- YB4 (P4/mbm, tetragonal): MS2 a-axis length 7.070 Å, unit-cell edge length c 4.012 Å; vs experiment: a = 7.09, c = 4.01 Å (tetragonal D1e)
- D024 HfPd3 (P63/mmc): r²SCAN0 a-axis length 5.594 Å, unit-cell edge length c 9.195 Å; vs experiment: a = 5.606, c = 9.211 Å (TiNi3 type)
- spinel CdIn2S4: DFT (LDA) a-axis length 10.746 Å; vs experiment: a = 10.86 Å (spinel)
- ZnCr2Se4 (Fd-3m, cubic): OFR2 a-axis length 10.420 Å; vs experiment: a = 10.497 Å (spinel)
- titanite-type CaSi2O5: DFT-HSE06 a-axis length 6.369 Å, b-axis length 8.381 Å, unit-cell edge length c 6.575 Å, unit-cell angle β 113.62 degrees; vs experiment: a = 6.342 Å (single crystal, single-crystal X-ray diffraction at room pressure, on the paper's own axes)
- monoclinic CuF2: vdW-DF-cx a-axis length 3.332 Å, b-axis length 4.566 Å, unit-cell edge length c 5.329 Å, unit-cell angle β 120.18 degrees; vs experiment: a = 3.302, b = 4.56, c = 5.352 Å (295 K, powder X-ray diffraction, on the paper's own axes)
- K2SiO3 (P21/c): r²SCAN+rVV10 a-axis length 6.233 Å, b-axis length 12.652 Å, unit-cell edge length c 15.663 Å, unit-cell angle β 107.47 degrees
- Rb2CuVS4 (Fddd, orthorhombic): DFT-r2SCAN a-axis length 5.430 Å, b-axis length 13.482 Å, unit-cell edge length c 23.680 Å; vs experiment: a = 5.448, b = 13.31, c = 23.431 Å (X-ray diffraction, on the paper's own axes)
- natrotantite (Na2Ta4O11): DFT-PBEsol a-axis length 6.198 Å, unit-cell edge length c 36.741 Å; vs experiment: a = 6.198, c = 36.56 Å (293 K, diffraction)
- rhombohedral TiF3: PBE0 a-axis length 5.569 Å, unit-cell edge length c 13.659 Å; vs experiment: a = 5.426, c = 13.634 Å (VF3 type)
- Nd3Ni13B2 (P6/mmm): BLYP a-axis length 5.126 Å, unit-cell edge length c 11.103 Å; vs experiment: a = 5.023 Å (298 K)
- Ba(IO3)2·H2O (C2/c, monoclinic): r²SCAN+D3 a-axis length 13.119 Å, b-axis length 7.937 Å, unit-cell edge length c 8.992 Å, unit-cell angle β 131.25 degrees; vs experiment: b = 7.981 Å (single crystal, 295 K, single-crystal X-ray diffraction, on the paper's own axes)
- SrGe2 (P-3m1): DFT-r2SCAN a-axis length 4.127 Å, unit-cell edge length c 5.167 Å; vs experiment: a = 4.104, c = 5.165 Å (experimental value quoted from Evers et al.)
- Na2In2SiS6 (Cc, monoclinic): PBE0 a-axis length 12.037 Å, b-axis length 7.954 Å, unit-cell edge length c 12.345 Å, unit-cell angle β 108.12 degrees
- wittichenite (BiCu3S3): vdW-DF3-opt2 a-axis length 6.560 Å, b-axis length 7.480 Å, unit-cell edge length c 10.608 Å; vs experiment: a = 6.716, b = 7.723, c = 10.395 Å (diffraction, on the paper's own axes)
- fluorite-type PrH2: r²SCANh a-axis length 5.559 Å; vs experiment: a = 5.517 Å (fcc)